First-principles data

compound & space group & case & experiment & functional & remark & result \\
\hline
Zn4InHg3Al4 & #107 & - & - & DFT (r2SCAN) & - & formation energy referenced to the P4/nmm phases of ZnInAl and ZnHgAl 3.161 meV per atom \\
Zn3Hg2Te5 & R3m & on the lattice of Cd3Hg2Te5 & - & PET-MAD-S 1.6 (machine-learned potential) & - & softest optical mode frequency at q = 0 (negative if unstable) 20.83 1/cm \\
Nb2Ti2CN3 & #6 & - & - & DFT (PBEsol) & - & bulk modulus K 290 GPa \\
Ir3PtGe4 & P4/mmm & - & - & DFT (PBEsol) & - & softest optical mode frequency at q = 0 (negative if unstable) 23.15 1/cm \\
2H-niobium(IV) selenide & #194 & (0001)-plane biaxial strain: +1.5% & - & rVV10 & - & softest optical mode frequency at q = 0 (negative if unstable) 15.93 1/cm \\
CdHg2ZnTe3S & #6 & - & - & MACE-MPA-0 (machine-learned potential) & - & formation enthalpy -0.32 eV per atom \\
InAl4Sb3As2 & #119 & - & - & PET-OMAD-S (machine-learned potential) & - & softest optical mode frequency at q = 0 (negative if unstable) 48.25 1/cm \\
SrSiN2 & #122 & - & - & AM05 & doubtful: it includes the strain energy of another functional's geometry & formation enthalpy -1.17 eV per atom \\
Al2Te5 & #87 & - & - & DFT (PBEsol) & - & maximum phonon frequency at Γ (simulation cell) 335.6 1/cm \\
AuCuSi & #216 & - & - & DFT (LDA) & - & D(E) averaged from about 0.2 eV below to about 0.2 eV above E_F 0.351 states/eV per atom; average band velocity magnitude at E_F 11.34 10⁵ m/s \\
Zr3Au2Ga & P4/mmm & - & - & OFR2 & - & formation enthalpy -0.55 eV per atom \\
Au2SnBi2 & #11 & - & - & DFT (r2SCAN) & - & D(E) averaged from about 0.4 eV below to about 0.4 eV above E_F 0.395 states/eV per atom \\
La2CoRh2Ni & #12 & - & - & DFT (r2SCAN) & - & D(E) averaged from about 0.4 eV below to about 0.4 eV above E_F 0.830 states/eV per atom; modulus of rigidity (Hill average) 33.63 GPa; modulus of elasticity (Hill average) 92.97 GPa; maximum phonon frequency at Γ (simulation cell) 233.3 1/cm; formation energy referenced to the R-3m phases of La2Rh3Ni and La2Co3Ni 38.92 meV per atom; polycrystalline Poisson's ratio ν (Hill average) 0.382 \\
CsLiI2 & #129 & uniaxial strain ∥ [001]: -3% & - & evGW0@r²SCAN & - & computed energy band gap 6.08 eV \\
KCuInGaTe4 & I-4 & - & - & PET-OMAD-S (machine-learned potential) & - & softest optical mode frequency at q = 0 (negative if unstable) 12.79 1/cm \\
wurtzite boron monophosphide & - & (0001)-plane biaxial strain: -3% & BP (F-43m): smallest direct gap = 4.25 eV (film, photo- and electroreflectance) & hybrid DFT (HSE06) & - & computed smallest direct gap 3.515 eV \\
SrBi2S4 & #166 & - & - & r²SCAN+rVV10 & - & softest optical mode frequency at q = 0 (negative if unstable) 29.64 1/cm \\
Hf2SnS4Se2 & #164 & +3.6% shear, axes [0001] and [1-100] & - & r²SCAN+D3(BJ) & - & softest optical mode frequency at q = 0 (negative if unstable) 12.91 1/cm \\
LaTi2Ge4 & I4/mmm & - & - & DFT (PBEsol) & - & formation enthalpy -0.56 eV per atom \\
RbScGeCl6 & P312 & - & - & GAM & - & elastic constant C33 14.63 GPa; elastic constant C44 7.51 GPa; polycrystalline Poisson's ratio ν (Hill average) 0.348; polycrystalline longitudinal sound velocity 3.167 km/s; polycrystalline shear wave velocity 1.531 km/s; elastic-constant Debye temperature T_D 161.4 K \\
hexagonal gallium mononitride & - & +4.5% shear, axes [1-100] and [11-20] & unstrained GaN (wurtzite, P63mc): band gap = 3.4 eV (optical) & hybrid DFT (HSE06) & - & computed smallest direct gap 3.061 eV; energy relative to the unstrained structure 8.388 meV per atom; shearing stress (τ) 5.255 GPa \\
Fe5CoAl3Si3 & #44 & - & - & DFT (PBEsol) & - & polycrystalline longitudinal sound velocity 8.031 km/s; polycrystalline shear wave velocity 4.640 km/s; elastic-constant Debye temperature T_D 696.9 K \\
Co3Ge & #221 & - & - & PBEsol+DMFT & - & largest persistent d-electron local moment in the paramagnet 0.692 Bohr magnetons; largest instantaneous d-shell moment m_inst 1.554 Bohr magnetons; quasiparticle mass enhancement factor m*/m_b 2.223 \\
MgCd3Te4 & Amm2 & - & - & r²SCAN+SOC & - & formation enthalpy -0.68 eV per atom \\
PdGa & #62 & lattice parameters set to PdSn values & - & hybrid DFT (HSE06) & - & computed energy band gap 0.00 eV \\
AlBAs2 & #115 & uniaxial strain ∥ [001]: +0.8% & - & DFT (r2SCAN) & - & energy relative to the unstrained structure 0.596 meV per atom; uniaxial stress σ (positive in tension) 1.325 GPa \\
NaAlSi & P4/nmm & - & - & DFT (PBEsol) & - & bulk modulus K 42 GPa \\
Zn4STe3 & #25 & - & - & PET-MAD-S 1.6 (machine-learned potential) & - & formation enthalpy -0.67 eV per atom \\
Zr2TiIr2In3 & Amm2 & - & - & BLYP & doubtful: it includes the strain energy of another functional's geometry & formation enthalpy -0.51 eV per atom \\
NaLiTiF6 & #149 & - & - & DFT (r2SCAN) & - & mass per unit volume 3.110 g/cm3; mean nearest-neighbor separation 1.939 Å; a-axis lattice constant 5.098 Å; c-axis length 4.549 Å; average distance from Li to its 6 nearest neighbors 2.077 Å; average distance from Na to its 6 nearest neighbors 2.223 Å \\
InGa2Al2P5 & #119 & - & - & DFT (PBEsol) & doubtful & ⟨ε_∞⟩ 9.764; n_avg (long-wavelength limit, mean over directions) 3.125 \\
SrCa2N2 & #164 & - & - & PET-OMat-S+D3(BJ) (machine-learned potential) & - & V/N 18.2 Å³/atom \\